First-principles data

According to r2SCAN, tetragonal Cu₅Au₂Ga (I4/mmm) has a states at Fermi level with spin-orbit coupling of 0.29 per eV per atom.
According to r2SCAN, monoclinic NiPdZn₄ (C2/m) has a reflectance (450 nm) of 53 %, a reflectance (550 nm) of 57 %, a reflectance (633 nm) of 62 % and a reflectance (650 nm) of 63 %.
According to r2SCAN, Cs2In7Bi (P-4m2) has a quadrupole coupling size (Bi) of 490 MHz and a highest NQR line (Bi) of 81.6 MHz.
According to r2SCAN+rVV10, orthorhombic BaIn₂Te₂S₂ (Cccm) has a mean Bader charge (Ba) of 1.50 e, a mean Bader charge (In) of 1.08 e, a mean Bader charge (Te) of -0.78 e and a mean Bader charge (S) of -1.05 e.
At the r2SCAN level, tetragonal WRh₂Zn (P4/mmm) shows an interband ε2 (0.5 eV) of 30, an interband ε2 (0.75 eV) of 28, an interband ε2 (1 eV) of 28, an interband ε2 (1.25 eV) of 27, an interband ε2 (1.5 eV) of 29 and an interband ε2 (2 eV) of 25.
According to r2SCAN+rVV10, 121Sb Mössbauer spectroscopy of trigonal InSb₂Se₃ (P-3m1) has a mean isomer shift against InSb of -4.90 mm/s.
According to r2SCAN, orthorhombic La₃Zn₉Ga₂ (Immm) has a states at the Fermi level of 0.54 per eV per atom.
At the r2SCAN level, hexagonal Zr₆AuTe₂ (P-62m) shows a nearest neighbours (Zr–Au) of 2.74 Å and a nearest neighbours (Zr–Te) of 2.95 Å.
According to r2SCAN shifted to the HSE06 gap + spin-orbit coupling, orthorhombic caesium auride (CsAu) (Cmcm) has a refractive index at long wavelengths of 3.00, an electronic permittivity of 9.00, a refractive index at 589 nm of 2.89, a birefringence at long wavelengths of 1.066, a birefringence at 589 nm of 1.107 and an onset of direct absorption at 1 per μm of 0.56 eV.
According to r2SCAN, triclinic Ni₃AlGe (P-1) has a resistivity times mean free path along worst axis of 24.2 ×10⁻¹⁶ Ω m².
At the r2SCAN+rVV10 level, orthorhombic RbTl₄Br₂Cl₃ (Immm) shows a band centre from the valence band top (filled shells, Br 4p) of -1.85 eV, an electrons per atom (filled shells, Cl 3p) of 5.6 and a band centre from the valence band top (filled shells, Cl 3p) of -2.15 eV.
According to r2SCAN, tetragonal Ca₂NiRuGe₂ (P-4m2) has an electrons per atom (filled shells, Ni 3d) of 8.9, a band centre from the Fermi level (filled shells, Ni 3d) of -2.20 eV, an electrons per atom (filled shells, Ru 4d) of 7.6, a band centre from the Fermi level (filled shells, Ru 4d) of -2.60 eV, an electrons per atom (filled shells, Ge 4s) of 1.5 and a band centre from the Fermi level (filled shells, Ge 4s) of -9.17 eV.
At the r2SCAN level, monoclinic Au₃Sn₃Sb (P2₁/m) shows a states at the Fermi level per eV per atom of its element (Au 5d) of 0.091, a states at the Fermi level per eV per atom of its element (Sn 5s) of 0.067, a states at the Fermi level per eV per atom of its element (Sn 5p) of 0.42, a states at the Fermi level per eV per atom of its element (Sb 5s) of 0.042 and a states at the Fermi level per eV per atom of its element (Sb 5p) of 0.59.
According to r2SCAN, orthorhombic Ti₅In (Cmmm) has a states at the Fermi level per eV per atom of its element (Ti 3d) of 0.82, a states at the Fermi level per eV per atom of its element (In 5s) of 0.009 and a states at the Fermi level per eV per atom of its element (In 5p) of 0.27.
At the r2SCAN+rVV10 level, C8H7IO (Cc) shows a volume of 11.1 Å³ per atom. Experimentally, it has a volume of 11.80 Å³/atom (173 K, diffraction).
At the r2SCAN level, Ti4CoCu (P4/mmm) shows a bulk modulus of 138 GPa.
According to r2SCAN, tetragonal PtAg₂Zn₅ (I4/mmm) has a reflectance (450 nm) of 56 %, a reflectance (550 nm) of 66 %, a reflectance (633 nm) of 71 % and a reflectance (650 nm) of 73 %.
According to r2SCAN, tetragonal Sc₂HfNbO (P4/mmm) has an energy of formation of -1.17 eV per atom.
According to r2SCAN+rVV10, rhombohedral As₂Se₂S (R-3m) has a mean Bader basin volume (As) of 16.6 Å³, a mean Bader basin volume (Se) of 28.3 Å³ and a mean Bader basin volume (S) of 20.8 Å³.
At the r2SCAN level, hexagonal BaGaSn (P6₃/mmc) shows a mean Bader charge (Ba) of 1.22 e, a mean Bader charge (Ga) of -0.44 e and a mean Bader charge (Sn) of -0.78 e.
According to r2SCAN, orthorhombic TaAl₂ (Pnma) has a states at Fermi level with spin-orbit coupling of 0.41 per eV per atom and a cohesive energy with spin-orbit coupling of 5.21 eV/atom.
At the HSE06 level, monoclinic La₆As₅P (C2/m) shows a calculated band gap of 0.00 eV.
At the r2SCAN+rVV10 level, monoclinic NaTlIn₂I₄ (P2/m) shows a mean electron mass of 0.31 electron masses.
According to r2SCAN, BaLaIn4 (F-43m) has a mean Bader charge (Ba) of 1.03 e, a mean Bader charge (La) of 1.23 e and a mean Bader charge (In) of -0.57 e.